DFT results

Crystal & Space group & System & Functional & Remark & Result & experiment \\
\hline
Sn2ZnNa6 & C2/m, monoclinic & (010) surface plane, 10.9 Å film & GGA-PBEsol & - & mean distance to the nearest neighbour 2.916 Å; distance between the film's outermost nuclei 8.463 Å; shortest distance between two atoms 2.553 Å & - \\
Zr2La4SiO12 & R-3, rhombohedral & - & MACE-MPA-0 (machine-learned potential) & - & bulk modulus 157 GPa & - \\
Cu3Ni & Pmmm, orthorhombic & (110) surface plane, 8.3 Å film & GGA-PBE & doubtful & density of states within about 0.2 eV of the Fermi level 0.615 states/eV per atom & - \\
SnSiGe2 & R3m, rhombohedral & Bi on the Sn site (Bi_Sn), under +3% of biaxial strain in the (0001) plane ({111} on the underlying cubic axes), 1 in 7 & GGA-PBE & - & density of states within about 0.4 eV of the Fermi level 0.148 states/eV per atom & - \\
AlIn2N3 & P3m1, trigonal & Pb on the Al site (Pb_Al) (site 2 of 2), 1 in 6 & GGA-PBEsol & - & substitution energy 3.82 eV & - \\
VWS4 & C2/m, monoclinic & two-dimensional (2D) nanosheet, 1 layer & PET-MAD-S 1.6 (machine-learned potential) & doubtful: it includes the strain energy of another functional's geometry & formation energy -0.98 eV per atom & - \\
TiHfPb2O6 & Cm, monoclinic & neutral missing Pb atom (v_Pb), 30-atom cell & HSE & - & calculated widest gap near the Fermi level 2.503 eV; calculated gap between filled and empty levels 1.198 eV & - \\
CsCuCl2Br & Cmcm & - & GGA-PBEsol & - & density of states within about 0.2 eV of the Fermi level 0.749 states/eV per atom; spin polarisation near the Fermi level -81.51 %; largest spin moment on one atom 0.497 μB & - \\
3R-In2ZnS4 & - & neutral missing Zn atom (v_Zn), 28-atom cell, from the pure elements & SevenNet-l3i5+D3(BJ) (machine-learned potential) & - & formation energy 4.02 eV & - \\
chalcopyrite CuInSe2 & I-42d & - & PET-OMat-S (machine-learned potential) & - & volume 25.4 Å³ per atom & volume 24.26 Å³/atom (diffraction) \\
Ge5C3 & P-43m, cubic & - & GGA-PBE & doubtful & Vickers hardness (empirical estimate) 13.59 GPa; longitudinal speed of sound in a polycrystal 6.620 km/s; transverse speed of sound in a polycrystal 4.018 km/s; elastic Debye temperature 537.6 K & - \\
HfTiCN & P4/mmm, tetragonal & (110) surface plane, 4.4 Å film & GGA-PBE & - & mean distance to the nearest neighbour 2.135 Å; distance between the film's outermost nuclei 2.370 Å; shortest distance between two atoms 2.130 Å & - \\
Mo2Nb & Fmmm, orthorhombic & - & PET-OMAD-S (machine-learned potential) & - & formation energy -0.05 eV per atom & - \\
Mg3P2 & P-3m1, trigonal & (11-20) surface plane, 8.3 Å film & PBE0@PBE & - & calculated smallest direct gap 2.265 eV & bulk Mg3P2 (Ia-3): band gap 1.6 eV (approximate value) \\
AlGaNAs & P2221, orthorhombic & - & PET-OMAD-S (machine-learned potential) & - & bulk modulus 105 GPa & - \\
IrO2 & P42/mnm & (001) surface, 7.9 Å film & GGA-PBEsol & - & surface energy 2.83 J/m² & - \\
half-Heusler PtYSb & - & - & r2SCAN+rVV10 & - & volume 23.5 Å³ per atom & volume 23.05 Å³/atom (diffraction) \\
SnGe4C & P3m1, trigonal & (11-20) surface plane, 5.8 Å film & GGA-PBEsol & - & surface energy 0.28 J/m² & - \\
hcp Re & P63/mmc & (11-20) surface, 6.9 Å film & r2SCAN+SOC & - & density of states within about 0.2 eV of the Fermi level 0.919 states/eV per atom & - \\
NiCoHfSi2 & C2/m, monoclinic & - & r²SCAN & - & density of states within about 0.4 eV of the Fermi level 0.601 states/eV per atom & - \\
W2MoS3Te3 & - & two-dimensional (2D) nanosheet & GGA-PBE & doubtful & electron affinity 4.64 eV & - \\
Cu2SrSb2 & P4/nmm, tetragonal & neutral missing Cu atom (v_Cu) (5-fold site), 30-atom cell & GGA-PBEsol & - & density of states within about 0.4 eV of the Fermi level 0.324 states/eV per atom & - \\
Sn2SSe3 & Pm, monoclinic & two-dimensional (2D) nanosheet, 2 layers & PBE+D3(BJ) & doubtful & ionization potential 5.89 eV & - \\
TiHfO4 & P21, monoclinic & neutral missing O atom (v_O) (site 1 of 4), 24-atom cell & HSE & - & calculated widest gap near the Fermi level 3.193 eV; calculated gap between filled and empty levels 0.941 eV & TiHfO4 (orthorhombic, Pbcn): optical gap 3.42 eV (film, annealed, indirect allowed transition, XPS Hf:Ti 0.38:0.62, optical absorption) \\
AlIn2As2Sb & P3m1, trigonal & - & GGA-PBEsol & - & lowest optical phonon at the zone centre (negative if imaginary) 33.97 cm⁻¹ & - \\
Sn2S3Se & Pmc21, orthorhombic & two-dimensional (2D) nanosheet, 2 layers & HSE06@PBE & doubtful & ionization potential 6.95 eV & - \\
huebnerite WMnO4 & - & (001) surface plane, 10.0 Å film & PW91 & - & ionization potential 5.27 eV & - \\
Mo2WTa2 & C2/m, monoclinic & (100) surface plane, 13.1 Å film & GGA-PBEsol & - & density of states within about 0.2 eV of the Fermi level 0.740 states/eV per atom & - \\
MgHg4Te5 & I-4m2 & - & GGA-PBEsol & - & lattice constant a 4.612 Å; lattice constant c 32.30 Å; density 7.078 g/cm³; mean distance to the nearest neighbour 2.811 Å; shortest distance between two atoms 2.789 Å & - \\
FeSi & - & (10-10) slab, about 7 Å thick, with Ge for the outermost Si & GGA-PBE & - & density of states within about 0.2 eV of the Fermi level 0.866 states/eV per atom; spin polarisation near the Fermi level -31.51 %; largest spin moment on one atom 1.577 μB & - \\
HfSSe & P3m1, trigonal & Zr on the Hf site (Zr_Hf) (site 4 of 5), 1 in 15 & PBE+D3(BJ) & - & substitution energy 0.01 eV & - \\
Ge15Si & Pm & - & GGA-PBE & - & lattice constant a 7.022 Å; lattice constant b 4.059 Å; lattice constant c 13.31 Å & - \\